Simulation summary

rhombohedral Al5PAs4 (space group R3m) | GGA-PBEsol | volume: 22 Å³/atom
Zn2SSe (space group P3m1) | MACE-MPA-0 (machine-learned potential) | volume: 22 Å³/atom
tetragonal Ba2HfZrO6 (space group P4/mmm) | MACE-MPA-0 (machine-learned potential) | volume: 15 Å³/atom
rhombohedral CdZnSe2 (space group R3m) | MACE-MPA-0 (machine-learned potential) | volume: 27 Å³/atom
hexagonal Mn3Sn (space group P6_3/mmc) | GGA-PBEsol | volume: 13 Å³/atom
rhombohedral Ga5As3Sb2 (space group R3m) | MACE-MPA-0 (machine-learned potential) | volume: 26 Å³/atom
rhombohedral Sb2Se2Te (space group R-3m) | r2SCAN+D4 | volume: 29 Å³/atom; vs measured: Sb2Se2Te (R3m): volume 28.79 Å³/atom (diffraction)
monoclinic HfZrGe4Si2O16 (space group C2/m) | GGA-PBEsol | volume: 10 Å³/atom
InGaPAs (space group Pmm2) | GGA-PBEsol | volume: 24 Å³/atom
cubic ZrB12 (space group Fm-3m) | MACE-MPA-0 (machine-learned potential) | volume: 8 Å³/atom; vs measured: volume 7.82 Å³/atom (293 K, diffraction)
orthorhombic PtSi (space group Pnma) | PET-MAD-S 1.6 (machine-learned potential) | volume: 15 Å³/atom; vs measured: volume 14.79 Å³/atom (diffraction)
cubic K2MgZnF6 (space group Fm-3m) | GGA-PBEsol | volume: 13 Å³/atom
tetragonal HfZrZn2 (space group P4mm) | GGA-PBE | volume: 19 Å³/atom
SnSb2Se2Te2 (space group R3m) | DFT-LDA | volume: 29 Å³/atom
tetragonal RuRhAl2 (space group P4/mmm) | GGA-PBEsol | volume: 13 Å³/atom
tetragonal Na2HF (space group P4/mmm) | PW91 | volume: 13 Å³/atom
monoclinic ZrBr4 (space group P2/c) | PBE+D3(BJ) | volume: 32 Å³/atom
orthorhombic GaAl3As4 (space group Amm2) | PET-OMat-S (machine-learned potential) | volume: 24 Å³/atom
orthorhombic SnSi2CGe2 (space group Imm2) | PET-OMAD-S (machine-learned potential) | volume: 19 Å³/atom
rhombohedral InGaSe2 (space group R3m) | MACE-MPA-0+D3(BJ) (machine-learned potential) | volume: 27 Å³/atom
MoWCr2Si8 (space group P-1) | MACE-MPA-0 (machine-learned potential) | volume: 13 Å³/atom
rhombohedral In2Ga2Te3S (space group R3m) | MACE-MPA-0+D3(BJ) (machine-learned potential) | volume: 29 Å³/atom
tetragonal FeTe (space group P4/nmm) | PBE+D3(BJ) | volume: 20 Å³/atom; vs measured: FeTe (P63/mmc): volume 17.67 Å³/atom (diffraction)
chalcopyrite CuInS2 | SevenNet-l3i5+D3(BJ) (machine-learned potential) | volume: 21 Å³/atom; vs measured: volume 21.04 Å³/atom (diffraction)
monoclinic HfSn2S5Se (space group Cm) | PBE+D3(BJ) | volume: 23 Å³/atom
orthorhombic LaSb2 (space group Cmce) | r²SCAN | volume: 31 Å³/atom
Si4GeC3 (space group P3m1) | DFT-LDA | volume: 13 Å³/atom
tetragonal LaYScAlO6 (space group I-4) | MACE-MPA-0+D3(BJ) (machine-learned potential) | volume: 12 Å³/atom
cubic TaC | GGA-PBE | volume: 11 Å³/atom; vs measured: volume 11.04 Å³/atom (diffraction)
Cs3OI (space group P63/mmc) | SevenNet-l3i5 (machine-learned potential) | volume: 43 Å³/atom
rhombohedral Be2Co4GaGe (space group R-3m) | GGA-PBEsol | volume: 10 Å³/atom
cubic CaTiO3 (space group Pm-3m) | PET-OMat-S+D3(BJ) (machine-learned potential) | volume: 12 Å³/atom; vs measured: CaTiO3 (Pnma): volume 11.17 Å³/atom (diffraction)